compound	symmetry	system	observed	method	remark	net magnetic moment μ [μB per atom]
Zn2Fe3Ge	R-3m	spins parallel	-	LDA	-	0.95
NiFe2	Immm	-	-	PBEsol	-	1.93
MnGeSe4	C2/m	alternating spin-up and spin-down (110) planes	-	HSE06	-	0.00
PtFe7	I4/mmm	-	-	r²SCAN	-	2.48
Rb3RhO4	I4/mmm	-1% uniaxial strain along [100]	-	v2-sregTM	-	0.25
GaV2S4	Fd-3m	-	-	r²SCAN	not the ground state	0.70
weberite-type NbGd3O7	C2221	at 10 GPa	-	HSE06	-	1.91
CoFeHf2	P4/mmm	-	-	rMS-RPBEl	-	0.28
Pb2CrWO6	Fm-3m	-1.6% uniaxial strain along [110]	-	HSE06	-	0.20
Pb2ZnOsO6	I4/m	-	-	r²SCAN	-	0.20
V3Se4Te2	P-6m2	-	-	rev-vdW-DF2	-	0.30
CrCo2PdN	P4/mmm	-	-	BEEF-vdW	-	1.01
Co5Ge3	Cmmm	-1.2% (010) biaxial strain	-	r²SCAN	-	0.20
MnB4	Immm	magnetic configuration: parallel	-	r2SCAN+rVV10	-	0.13
CuTlF3	Pm-3m	-	-	TM	-	0.20
NiCdO2	Pmmm	-	-	WC	-	0.00
quaternary Heusler MnFeCoGa	F-43m	-0.75% biaxial strain in the (001) plane	unstrained MnFeCoGa (F-43m): saturation moment per atom 0.8025 μB (5 K, SQUID magnetometry)	PBEsol	-	0.76
CuAl2-type FeGe2	-	under uniaxial strain of +1.5% in the [001] direction, other dimensions fixed	-	PBEsol	-	0.36
Al2Fe3Ti	P4/mmm	-	-	HSE06	-	0.40
AuRuMn2Sb2	P-4m2	-	-	HSE06	-	1.34
VInBaF6	P3m1	magnetic configuration: parallel	-	PBEsol	-	0.22
CuAgRuCo	Pmm2	-	-	LDA	-	0.47
Fe4LaBaO7	I-4	-	-	optB88-vdW	-	1.31
Ni2PdPtMn2	P4/mmm	at 6 GPa	-	PBEsol	-	1.47